Simulation summary

β-TaRu
functional: PBE
density ρ: 14.65 g/cc
average nearest-neighbor distance ⟨dNN⟩: 2.748 angstrom
a-axis lattice constant: 3.174 angstrom
avg. NN distance at the Ta site (8 neighbors): 2.748 angstrom
measured: a = 3.187 Å (diffraction); TaRu (L1_0, P4/mmm): density = 14.83 g/cm³

Ti2CrSi6 (C222)
functional: PBEsol
density ρ: 4.467 g/cc
average nearest-neighbor distance ⟨dNN⟩: 2.486 angstrom
a-axis lattice constant: 4.588 angstrom
lattice parameter b: 8.010 angstrom
c-axis lattice parameter: 6.397 angstrom
avg. NN distance at the Ti site (10 neighbors): 2.612 angstrom

Mg2Sb2O5 (P-3m1, no. 164)
functional: rev-vdW-DF2
density ρ: 5.229 g/cc
average nearest-neighbor distance ⟨dNN⟩: 2.188 angstrom
a-axis lattice constant: 3.278 angstrom
c-axis lattice parameter: 12.70 angstrom
avg. NN distance at the Mg site (6 neighbors): 2.209 angstrom

HfTiSiGe (Pmmm)
functional: PBE
density ρ: 8.015 g/cc
average nearest-neighbor distance ⟨dNN⟩: 2.699 angstrom
a-axis lattice constant: 3.809 angstrom
lattice parameter b: 3.826 angstrom
c-axis lattice parameter: 4.650 angstrom
avg. NN distance at the Hf site (12 neighbors): 2.905 angstrom

GeSi2 (P3m1, no. 156)
functional: r2SCAN
density ρ: 3.412 g/cc
average nearest-neighbor distance ⟨dNN⟩: 2.375 angstrom
a-axis lattice constant: 3.895 angstrom
c-axis lattice parameter: 9.539 angstrom
avg. NN distance at the Ge site (4 neighbors): 2.393 angstrom

chalcopyrite MgSiAs2 (I-42d, no. 122)
functional: PBEsol
density ρ: 3.603 g/cc
average nearest-neighbor distance ⟨dNN⟩: 2.421 angstrom
a-axis lattice constant: 5.932 angstrom
c-axis lattice parameter: 10.59 angstrom
avg. NN distance at the As site (2 neighbors): 2.356 angstrom
measured: a = 5.908, c = 10.6 Å

cubic perovskite CaFeO3 (Pm-3m)
functional: PBEsol
density ρ: 4.608 g/cc
average nearest-neighbor distance ⟨dNN⟩: 2.019 angstrom
a-axis lattice constant: 3.729 angstrom
avg. NN distance at the Ca site (12 neighbors): 2.637 angstrom

NaKCl2 (P4/mmm, no. 123)
functional: r2SCAN
density ρ: 2.037 g/cc
average nearest-neighbor distance ⟨dNN⟩: 3.000 angstrom
a-axis lattice constant: 4.251 angstrom
c-axis lattice parameter: 5.999 angstrom
avg. NN distance at the K site (6 neighbors): 3.004 angstrom
measured: Na0.5K0.5Cl (alloy, Fm-3m): density = 2.0538 g/cm³ (X-ray density from lattice constant)